DFT results

Formula, Space group, System, experimental value, Functional, Remark, Result
trigonal In3P2Sb, "P3m1, #156", "(0001) in-plane biaxial strain of +2%, no out-of-plane cell relaxation", -, PET-OMAD-S (machine-learned potential), -, "ΔE vs. the undeformed cell 8.429 meV atom⁻¹; average in-plane normal stress (+ tensile, − compressive) 2.291 GPa"
orthorhombic Zn5Se3Te2, "Imm2, #44", -1% uniaxial strain parallel to [001], -, GGA-PBEsol, -, directionally averaged hole effective mass (harmonic mean) 0.384 m_0; ΔE vs. the undeformed cell 0.404 meV atom⁻¹; uniaxial stress (tension positive) -0.446 GPa
cubic Fe3AlC, "Pm-3m, #221", lattice parameters set to Ti3AlC values, -, r²SCAN, -, net magnetization 1.59 μ_B/atom
tetragonal SrAl2ZrO6, "I-42m, #121", -, -, GGA-PBEsol, -, formation energy per atom -3.12 eV/atom
hexagonal LaIr3Si2, "P6/mmm, #191", -3% (0001) biaxial strain, -, rVV10, doubtful, density of states within about 0.2 eV of the Fermi energy 0.367 states/eV per atom
hexagonal SnGe, "P63/mmc, #194", -, -, GFN1-xTB (tight binding), -, mean atomic volume 21.4 Å³/atom
orthorhombic Ni5AuSn2, "Amm2, #38", -, -, PET-OMat-S (machine-learned potential), -, mean atomic volume 13.9 Å³/atom
hexagonal tin carbide, "P63mc, #186", -, -, GGA-PBE, -, mean atomic volume 16.4 Å³/atom
monoclinic InBAsSb, "Pm, #6", -, -, SevenNet-0 (machine-learned potential), -, G_VRH 9.44 GPa; Hill-averaged Young's modulus 24.82 GPa; Poisson's ratio (Hill) 0.314; longitudinal wave speed cL in a polycrystal 2.443 km s⁻¹; S-wave velocity of the polycrystalline material 1.271 km s⁻¹; θD from elastic constants 149.1 K
FeIr3Ni2Si3, P3m1, -, -, MACE-MPA-0 (machine-learned potential), -, second-order elastic constant C44 29.33 GPa; Poisson's ratio (Hill) 0.410; longitudinal wave speed cL in a polycrystal 4.806 km s⁻¹; S-wave velocity of the polycrystalline material 1.879 km s⁻¹; θD from elastic constants 262.9 K
Pd6GeSi2, P-6, +3% biaxial strain in the (0001) plane, -, PBE+D2, "doubtful: the k-mesh, or the interpolation on it, may be too coarse", density of states within about 0.2 eV of the Fermi energy 0.227 states/eV per atom
hexagonal vanadium nitride, "P63mc, #186", -, "VN (B1, Fm-3m): bulk modulus = 268 GPa (film on MgO substrate)", GGA-PBEsol, -, bulk modulus B 249 GPa
tetragonal BaSrHf2O6, "I-42m, #121", -1% (110) biaxial strain, -, GGA-PBE, -, computed minimum vertical band gap 4.006 eV
CdI2-type hafnium diselenide, -, -, -, CHGNet 0.3.0+D3(BJ) (machine-learned potential), -, lowest optical phonon frequency at Γ (imaginary shown as negative) 88.62 cm⁻¹
Ga2AsSb, Ima2, -, -, LDA, doubtful: it includes the strain energy of another functional's geometry, formation energy per atom -0.17 eV/atom
titanium ditelluride, -, 2D form, -, PBE+rVV10L, -, CBM depth below vacuum 5.17 eV
cubic Sn3Si5, "P-43m, #215", -2.4% uniaxial strain parallel to [111], -, MACE-MPA-0 (machine-learned potential), -, ΔE vs. the undeformed cell 3.989 meV atom⁻¹; uniaxial stress (tension positive) -2.076 GPa
rhombohedral PdAg4Cd2In, "R-3m, #166", at 6 GPa, -, GGA-PBE, -, ΔV/V0 -5.958 %
orthorhombic In3GaP3As, "Pmm2, #25", -, -, GGA-PBEsol, -, crystal density 4.910 g/cm³; mean NN distance 2.473 angstrom; a 4.105 angstrom; lattice constant b 8.237 angstrom; c lattice constant 5.822 angstrom; average distance from the As site to its 4 nearest neighbors 2.600 angstrom
Cd2Zn2S3Se, P3m1, -, -, LDA, -, electron effective mass 0.11 m_0
α-cesium lead iodide, "Pm-3m, #221", -, CsPbI3 (Pnma): formation enthalpy = -538.9 kJ/mol (solution calorimetry in DMSO), GGA-PBE, -, formation energy per atom -1.14 eV/atom
orthorhombic SnMgSSe, "Pmm2, #25", lattice parameters set to PbMgSSe values, -, r²SCAN, -, electron effective mass 0.46 m_0
alpha-cesium chloride, -, +0.75% (111) biaxial strain, unstrained CsCl (Pm-3m): band gap = 8.3 eV, GW (G₀W₀@PBE), -, computed energy band gap 7.87 eV
orthorhombic ZrNbCu2, "Pmma, #51", -, -, PET-OMat-S (machine-learned potential), without LO-TO splitting, highest-frequency Γ mode without LO–TO splitting 255 cm⁻¹
trigonal ScAl3N4, "P3m1, #156", at 8 GPa, -, GGA-PBEsol, -, a 3.159 angstrom; c lattice constant 10.09 angstrom; crystal density 3.463 g/cm³; mean NN distance 1.892 angstrom; shortest Al–X distance (X in the first shell) 1.864 angstrom; distance from aluminum to the furthest atom in its first coordination sphere 1.903 angstrom
trigonal Tl2As2HfS6, "P-3, #147", -, -, optB88-vdW, -, directionally averaged hole effective mass (harmonic mean) 0.582 m_0
rhombohedral Li2Sn2C3, "R3m, #160", -0.8% (0001) biaxial strain, -, GGA-PBEsol, -, mean atomic volume 13.7 Å³/atom
tetragonal BaSrIrO4, "I4mm, #107", -1.2% (001) biaxial strain, -, LDA, -, density of states within about 0.2 eV of the Fermi energy 0.505 states/eV per atom
GeSc2Se2Te2, Imm2, -, -, LDA, -, mean atomic volume 24.8 Å³/atom
arsenic triselenide, -, "2D form, lattice parameters set to As2S3 values", -, HSE06@PBE, -, computed energy band gap 1.82 eV
tetragonal lithium thiophosphate, "I-42m, #121", -, -, PBE+D3(BJ), -, computed energy band gap 2.79 eV
orthorhombic Pb3ZrTi2O9, "Pmm2, #25", +2% (100) biaxial strain, -, r²SCAN, doubtful, electron effective mass 1.33 m_0